DFT results

formula & space group & theory & result & measured \\
\hline
Zn$_3$Al$_2$Te$_6$ & R3, #146 & HSE06 hybrid DFT & computed least direct gap 2.53 eV & - \\
CaCdZnP2 & P21/m & r2SCAN meta-GGA & computed least direct gap 1.07 eV & - \\
Ca$_2$PbO$_4$ & Pbam, #55 & HSE06 hybrid DFT & computed least direct gap 3.02 eV & - \\
Pb2GaNbO6 & R3m & HSE06 hybrid DFT & computed least direct gap 3.50 eV; computed band gap with spin-orbit coupling 3.46 eV & - \\
CdSb$_2$O$_6$ & P$\bar{3}$1m, #162 & HSE06 hybrid DFT & computed least direct gap 3.84 eV & - \\
MgZn$_5$O$_6$ & Cm, #8 & HSE06 hybrid DFT & computed least direct gap 2.81 eV & - \\
Na$_2$S & P6$_3$/mmc, #194 & HSE06 hybrid DFT & computed least direct gap 2.80 eV & - \\
Sr$_2$InTaO$_6$ & I4/m, #87 & HSE06 hybrid DFT & computed least direct gap 5.95 eV; computed band gap with spin-orbit coupling 5.92 eV; density 7.03 g/cm³; energy above competing phases 8 meV/atom & Sr2InTaO6 (P21/c): band gap 3.84 eV (powder, diffuse reflectance) \\
RbKSn$_2$O$_3$ & R$\bar{3}$m, #166 & HSE06 hybrid DFT & computed least direct gap 1.73 eV; density 4.31 g/cm³; energy above competing phases 8 meV/atom & - \\
Li$_3$Ca$_2$Cl$_7$ & P$\bar{1}$, #2 & HSE06 hybrid DFT & computed least direct gap 7.21 eV & - \\
TaBO$_4$ & I4$_1$/amd, #141 & HSE06 hybrid DFT & computed least direct gap 5.30 eV; density 8.05 g/cm³ & density 7.86 g/cm³ (behierite) \\
RaBaSn2O6 & P4/mmm & r2SCAN meta-GGA & computed least direct gap 1.69 eV & - \\
Fr2Ba2AsP & P4mm & HSE06 hybrid DFT & computed least direct gap 1.31 eV & - \\
La$_2$WO$_6$ & I$\bar{4}$2m, #121 & HSE06 hybrid DFT & computed least direct gap 5.76 eV & - \\
LiMgPS4 & I-4 & r2SCAN meta-GGA & computed least direct gap 3.31 eV & - \\
Ga(NH$_3$)F$_3$ & Aem2, #39 & HSE06 hybrid DFT & computed least direct gap 7.77 eV & - \\